According to r2SCAN, Sn4HgSe5 (I4/m) has an atomic volume of 26.6 Å³/atom.

According to vdW-DF2, Ti10PdPt (C2/m) has an atomic volume of 17.5 Å³/atom.

In the lab, Si (Fd-3m) shows a volume of 20.02 Å³/atom (diffraction). According to rev-vdW-DF2, Si-VII has an atomic volume of 14.7 Å³/atom.

According to r2SCAN, Ge3Si4C3 (Cm) (pressurized to 8 GPa) (remark: doubtful: the cell's symmetry or starting geometry may have kept it from a lower structure) has an atomic volume of 13.3 Å³/atom.

At the EAM (force field) level, Co4NiAl3 (P4mm) (remark: doubtful: it relaxed to a cell whose proportions differ from the given one's by over 8%) shows an atomic volume of 11.7 Å³/atom.

According to HSE06, SrAu2Ga2 (P4/nmm) (pressurized to 2 GPa) has an atomic volume of 21.1 Å³/atom.

At the r2SCAN level, Si3Ge4 (C2/m) shows an atomic volume of 21.5 Å³/atom.

At the r2SCAN level, Hf2Ti2Hg2AlGa (Pmm2) shows an atomic volume of 18.2 Å³/atom.

At the vdW-DF-C09 level, AgIn3Sb2Te2 (P-4m2) shows an atomic volume of 34.7 Å³/atom.

Experimentally, TiSe2 (P-3m1) at ambient pressure has a volume of 21.60 Å³/atom (diffraction). At the HSE06+D3(BJ) level, 1T-TiSe2 (pressurized to 0.5 GPa) shows an atomic volume of 20.0 Å³/atom.

According to rev-vdW-DF2, Sn2PtS3Se3 (P3m1) (+1% uniaxial deformation along [1-100]) has an atomic volume of 22.9 Å³/atom.

According to r2SCAN, Heusler Co2MnGa has an atomic volume of 11.5 Å³/atom.

At the HISS level, W2MoAl7Co (Cm) shows an atomic volume of 14.3 Å³/atom.

At the rigid-ion Morse (force field) level, SnGe2SiO8 (Cmmm) (+0.8% uniaxial deformation along [010]) shows an atomic volume of 9.8 Å³/atom.

When CdSe (P63mc) is measured, the volume is 28.05 Å³/atom (diffraction). According to AM05, zinc-blende CdSe (F-43m) has an atomic volume of 28.6 Å³/atom.

At the r2SCAN level, Ga4PAs3 (Amm2) shows an atomic volume of 22.1 Å³/atom.

According to PBEsol, Tl4MnSnF12 (R-3m) has an atomic volume of 17.2 Å³/atom.

At the r2SCAN+rVV10 level, Ti8Fe2InGa5 (I4/mmm) shows an atomic volume of 15.1 Å³/atom.

At the r2SCAN level, Hf3TiO8 (R-3m) (at 12 GPa) shows an atomic volume of 9.9 Å³/atom.

Measurements on C3H5N5 (P21/c) at ambient pressure find a volume of 9.31 Å³/atom (295 K, diffraction). According to HSE06+D3(BJ), C3H5N5 (P21/c) (at 1 GPa) has an atomic volume of 8.5 Å³/atom.

According to PBEsol, CuTa2O6 (Cmmm) has an atomic volume of 11.4 Å³/atom.

According to MACE-MPA-0 (machine-learned potential), Ca4Zn2Al (R-3m) has an atomic volume of 28.2 Å³/atom.

In experiments on C4H6N4O4 (R-3) at ambient pressure, the volume is 9.41 Å³/atom (293 K, diffraction). At the MACE-MPA-0+D3(BJ) (machine-learned potential) level, C4H6N4O4 (R-3) (pressurized to 4 GPa) shows an atomic volume of 8.5 Å³/atom.

At the LDA level, infinite-layer YNiO2 shows an atomic volume of 10.8 Å³/atom.

At the BEEF-vdW level, NaClF6 (R-3m) shows an atomic volume of 15.1 Å³/atom.

At the r2SCAN level, Lu4CS3 (Cmmm) shows an atomic volume of 18.5 Å³/atom.

According to PET-OMat-S (machine-learned potential), Al8N2P4SbAs (Amm2) has an atomic volume of 18.8 Å³/atom.

At the HSE06 level, Pb6S5Se (C2/m) (-0.8% uniaxial deformation along [100]) shows an atomic volume of 26.9 Å³/atom.

At the LDA level, In3GaAs2Sb2 (Fmm2) (under biaxial strain of +1.5% in the (001) plane) shows an atomic volume of 29.5 Å³/atom.

According to PET-OMAD-S (machine-learned potential), PdZn4 (Immm) has an atomic volume of 13.8 Å³/atom.

At the WC level, In2CN2O2 (P63/mmc) shows an atomic volume of 12.4 Å³/atom.

At the r2SCAN level, Na2AlFeO4 (P2/m) shows an atomic volume of 9.9 Å³/atom.